When monoclinic Cu₂NiO₂ (#15) is calculated with r2SCAN+U, the atomic volume is 12.5 Å3/atom. We ran r²SCAN on Sc2MoC2Se (P-3m1) and found that its atomic volume is 13.7 Å3/atom. When monoclinic K₂HgZn₂SiTe₆ (#15) is calculated with r²SCAN, the atomic volume is 34.5 Å3/atom. We ran LDA on 1T-TaSe₂ (#164) and found that its atomic volume is 20.4 Å3/atom. In the lab, TaSe2 (P63/mmc) shows a volume of 21.58 Å³/atom (diffraction). When monoclinic TaVP₄ (#12) is calculated with r²SCAN, the atomic volume is 14.8 Å3/atom. When tetragonal LiHgPS₄ (#82) is calculated with r2SCAN+rVV10, the atomic volume is 21.2 Å3/atom. When ThPt15In2Sn2 (R-3m) is calculated with r²SCAN, the atomic volume is 16.8 Å3/atom. When orthorhombic SnSe (#58) is calculated with HSE06, the atomic volume is 28.2 Å3/atom. Experimentally, SnSe (Fm-3m) has a volume of 27.27 Å³/atom (diffraction). We ran r²SCAN on rhombohedral Mg₃Zr₈N₁₁ (#166) and found that its atomic volume is 11.7 Å3/atom. When rhombohedral Ba₃AuSn₃₃ (#160) is calculated with r²SCAN, the atomic volume is 38.3 Å3/atom. We ran r²SCAN on cubic Na₁₆In₄GeTe₁₂ (#197) and found that its atomic volume is 30.4 Å3/atom. We ran HSE06 on cubic MgO₂ (#205) and found that its atomic volume is 9.4 Å3/atom.